Simulation summary

At the GGA-PBEsol level, orthorhombic CrFe₅Pd₄ in Cmmm, orthorhombic (remark: doubtful) shows a volume of 12.6 Å³ per atom.
According to AM05, tetragonal Y₁₀CuAu in I4/mmm, tetragonal has a density of states within about 0.4 eV of the Fermi level of 1.490 states/eV per atom.
At the GGA-PBEsol level, tetragonal SrZrPd₂ in P4/mmm, tetragonal (-1.5% biaxial strain in the (001) plane) (remark: doubtful: the k-mesh, or the interpolation on it, may be too coarse; without LO-TO splitting) shows a top optical phonon of 182 cm⁻¹.
At the GGA-PBEsol level, ZrTi3Ta4Si4 in I4mm shows an energy of formation of -0.59 eV per atom.
At the PET-OMAD-S (machine-learned potential) level, hexagonal Ta₃NbV₂N₆ in P6̄, hexagonal shows a bulk modulus of 288 GPa.
At the r2SCAN meta-GGA level, Zr2PdAg3In2 in P-4m2 shows a resistivity from phonons at 300 K (in the basal plane) of 26.25 μΩ cm, a resistivity from phonons at 300 K (along c) of 25.22 μΩ cm, an electron-phonon coupling constant λ of 0.282 and an electrons' mean free path at 300 K of 8.776 nm.
At the GGA-PBEsol level, CuAlSn2O6 in R3 shows a lowest optical phonon at the zone centre (negative if imaginary) of 88.90 cm⁻¹.
At the HSE06 hybrid DFT level, CuInGeS4 in I-4 shows a theoretical smallest direct gap of 2.411 eV.
In the lab, MgTe (P63mc) shows a volume of 33.00 Å³/atom (diffraction). According to GGA-PBEsol, wurtzite magnesium telluride has a volume of 33.4 Å³ per atom.
At the PBE0 level, PbInFeF6 in P3m1 shows a volume of 16.2 Å³ per atom.
According to HSE06 hybrid DFT, monoclinic AlB₃N₃As in Cm, monoclinic (remark: doubtful) has a theoretical band gap of 0.43 eV.
At the r2SCAN+D4 level, cubic rubidium magnesium chloride in Pm3̄m, cubic (+1% biaxial strain in the (110) plane) shows a static permittivity of 8.6.
According to GFN1-xTB (tight binding), tetragonal Ge₅C₃ in I4̄2m, tetragonal has a volume of 15.1 Å³ per atom.
According to HSE06 hybrid DFT, monoclinic In₂Al₂PSb₂As in C2, monoclinic (on the lattice of Ga2Al2PSb2As) (remark: without LO-TO splitting) has a top optical phonon of 455 cm⁻¹.
According to PET-OMat-S (machine-learned potential), orthorhombic Zr₂PdSi₂ in Immm, orthorhombic has a bulk modulus of 141 GPa.
According to GGA-PBEsol, monoclinic BaSrBi₂O₂Te₃ in Cm, monoclinic (remark: doubtful) has a hole mass (harmonic mean over directions) of 0.286 m_e.